{"compound": "GeSi₅", "space_group": "C2/m", "system": "-3% uniaxial strain along [010]", "method": "LDA", "volume [Å³/atom]": 20}
{"compound": "Al5GaWO12", "space_group": "P1", "method": "PBEsol", "remark": "doubtful: it includes the strain energy of another functional's geometry", "formation energy [eV/atom]": -2.6}
{"compound": "Tl6FeO4", "space_group": "P63mc", "method": "PBE+U", "net magnetic moment [μB/atom]": 0.4}
{"compound": "SnCu₂GeO₆", "space_group": "R3", "method": "PBE", "density of states within about 0.2 eV of the Fermi level [states/eV per atom]": 0.599, "spin polarisation near the Fermi level [%]": -99.90, "largest spin moment on one atom [μB]": 0.645}
{"compound": "InSc₃Y₃N₇", "space_group": "R3m", "method": "PBEsol", "formation energy [eV/atom]": -1.6}
{"compound": "Cd3ZnCl8", "system": "sheet", "method": "LDA", "hole mass (harmonic mean over directions) [m_e]": 0.967}
{"compound": "cubic BAs", "space_group": "F-43m", "method": "WC", "volume [Å³/atom]": 14, "observed": "volume = 13.63 Å³/atom (diffraction)"}
{"compound": "Zn₃CdO₄", "space_group": "P3m1", "system": "on the lattice of MgZn3O4", "method": "PBE", "calculated band gap [eV]": 0.0, "observed": "Zn3CdO4 (alloy, P63mc): band gap = 2.46 eV (film, near-band-edge luminescence)"}
{"compound": "Ga2AlN3", "space_group": "P63mc", "system": "+2.25% shear strain between [0001] and [11-20]", "method": "PBE+D4", "hole mass (harmonic mean over directions) [m_e]": 0.555}
{"compound": "VHoC₄", "space_group": "Pbam", "method": "PBE", "volume [Å³/atom]": 9}
{"compound": "AlGaIn₂O₆", "space_group": "Cm", "method": "MACE-MPA-0 (machine-learned potential)", "shear modulus (Hill average) [GPa]": 40.77, "Young's modulus (Hill average) [GPa]": 107.8, "Poisson's ratio (Hill average)": 0.322, "longitudinal speed of sound in a polycrystal [km/s]": 5.212, "transverse speed of sound in a polycrystal [km/s]": 2.670, "elastic Debye temperature [K]": 386.1}
{"compound": "ZrO₂", "space_group": "Pbcn", "method": "SevenNet-l3i5 (machine-learned potential)", "volume [Å³/atom]": 13, "observed": "ZrO2 (P21/c): volume = 11.70 Å³/atom (diffraction)"}
{"compound": "KBiF6", "space_group": "P42/mcm", "system": "at 8 GPa", "method": "PET-OMat-S (machine-learned potential)", "volume [Å³/atom]": 15, "observed": "KBiF6 (P-4c2) at ambient pressure: volume = 17.33 Å³/atom (diffraction)"}
{"compound": "MoTe₂", "system": "2D form", "method": "PBE", "lattice constant a [Å]": 3.545, "mean distance to the nearest neighbour [Å]": 2.730, "height between the outermost atoms [Å]": 3.613}
{"compound": "ZnCdSeTe", "space_group": "P3m1", "system": "+1.5% biaxial strain in the (10-10) plane", "method": "HSE06", "calculated band gap [eV]": 1.4}
{"compound": "SnGe7", "space_group": "Amm2", "system": "+2% uniaxial strain along [100]", "method": "PET-OMAD-S (machine-learned potential)", "volume [Å³/atom]": 24}
{"compound": "cubic perovskite TiPbO₃", "system": "at 4 GPa", "method": "r2SCAN", "lattice constant a [Å]": 3.914, "density [g/cm³]": 8.396, "mean distance to the nearest neighbour [Å]": 2.119, "shortest distance from O to its first shell of neighbours [Å]": 1.957, "longest distance from O to its first shell of neighbours [Å]": 1.957, "change in volume [%]": -1.973, "observed": "TiPbO3 (P4mm) at ambient pressure: density = 7.9 g/cm³ (single crystal); TiPbO3 (cubic perovskite, Pm-3m) at ambient pressure: a = 3.961 Å"}
{"compound": "Mg2SiGeO6", "space_group": "Cm", "method": "r2SCAN", "formation energy [eV/atom]": -2.7}
{"compound": "Cu₅Ni₂", "space_group": "C2/m", "system": "-3% biaxial strain in the (001) plane, other dimensions held", "method": "PBE", "calculated band gap [eV]": 0.0}
{"compound": "NbTa₂RuO₈", "space_group": "Cmmm", "method": "PBE", "volume [Å³/atom]": 12}
{"compound": "Pb₅Ge₃O₈", "space_group": "Cm", "system": "at 1 GPa", "method": "HSE06@PBE", "calculated band gap [eV]": 1.9}
{"compound": "TiSiC₂", "space_group": "P3m1", "system": "on the lattice of ZrSiC2", "method": "HSE06", "calculated smallest direct gap [eV]": 1.748}
{"compound": "HfGeO4", "space_group": "Cmmm", "system": "+1.5% uniaxial strain along [010]", "method": "HSE06@PBE", "calculated smallest direct gap [eV]": 3.221}
{"compound": "CaGeCO", "space_group": "P3m1", "method": "r2SCAN", "formation energy [eV/atom]": 0.0}
{"compound": "HfPbLi₂Se₄", "space_group": "Pmm2", "method": "PBE", "remark": "doubtful", "mean electron effective mass [m_e]": 0.50}
{"compound": "Hf₅CN₄", "space_group": "R-3m", "system": "-2.4% biaxial strain in the (0001) plane, other dimensions held", "method": "PBE", "density of states within about 0.2 eV of the Fermi level [states/eV per atom]": 0.267, "energy relative to the unstrained cell [meV/atom]": 28.16, "mean in-plane stress, positive in tension [GPa]": -16.51}
{"compound": "W₄TaC₅", "space_group": "P-6m2", "system": "+1.5% biaxial strain in the (0001) plane", "method": "PBEsol", "calculated band gap [eV]": 0.0}
{"compound": "Sc₂LaS₄I", "space_group": "P4/mmm", "system": "-3% uniaxial strain along [100], other dimensions held", "method": "PET-OMAD-S (machine-learned potential)", "energy relative to the unstrained cell [meV/atom]": 6.530, "uniaxial stress, positive in tension [GPa]": -2.260}
{"compound": "LuAgZnP2", "space_group": "P3m1", "system": "-1% uniaxial strain along [0001]", "method": "HSE06@PBE", "calculated band gap [eV]": 1.0}
{"compound": "Mg₆Cd₂S₇Se", "space_group": "Cm", "method": "PBEsol", "volume [Å³/atom]": 24}
{"compound": "PbO", "system": "2D form", "method": "MS2", "calculated band gap [eV]": 2.8}
{"compound": "TiHfO₄", "space_group": "P-4m2", "system": "at 6 GPa", "method": "PBE", "volume [Å³/atom]": 10}